When RuRh4Al5 (P4/mmm) is calculated with DFT (r2SCAN) (remark: without LO-TO splitting), the top optical phonon is 414 cm⁻¹.

When MgCa3O (Pm-3m) is calculated with DFT (PBEsol) (remark: without LO-TO splitting), the top optical phonon is 254 cm⁻¹.

When InCuSr2O3Se (P4/nmm) is calculated with DFT (PBEsol) (remark: without LO-TO splitting), the top optical phonon is 623 cm⁻¹.

When cubic indium(III) nitride ((001) plane strained biaxially by +1.6%, remaining dimensions unchanged) is calculated with vdW-DF2 (remark: without LO-TO splitting), the top optical phonon is 388 cm⁻¹. Experiment gives InN (F-43m) a highest zone-centre phonon of 457 cm⁻¹ (film, Raman scattering).

We ran PET-OMat-S (machine-learned potential) on CoKO2 (P4/nmm) (remark: not the ground state; without LO-TO splitting) and found that its top optical phonon is 745 cm⁻¹.

We ran MACE-MPA-0 (machine-learned potential) on RhIrCa (Imma) (remark: without LO-TO splitting) and found that its top optical phonon is 209 cm⁻¹.

When Ba2CoZnN (P4/mmm) is calculated with SevenNet-l3i5 (machine-learned potential) (remark: without LO-TO splitting), the top optical phonon is 533 cm⁻¹.

When Al5Sb2As3 (Cm) is calculated with PET-OMAD-S (machine-learned potential) (remark: without LO-TO splitting), the top optical phonon is 349 cm⁻¹.

We ran PET-OMat-S (machine-learned potential) on WTiZr (Imma) (remark: without LO-TO splitting) and found that its top optical phonon is 308 cm⁻¹.

When Ga2SeTe2 (Cc) is calculated with MACE-MPA-0 (machine-learned potential) (remark: without LO-TO splitting), the top optical phonon is 239 cm⁻¹.

When Zr4Ti3HfN2 (Fmmm) is calculated with DFT (r2SCAN) (remark: without LO-TO splitting), the top optical phonon is 527 cm⁻¹.

We ran DFT (r2SCAN) on Ga3Al2N2P3 (R3m) (remark: doubtful: differences from other cells or methods may come from unequal k-meshes, smearings or other settings; without LO-TO splitting) and found that its top optical phonon is 708 cm⁻¹.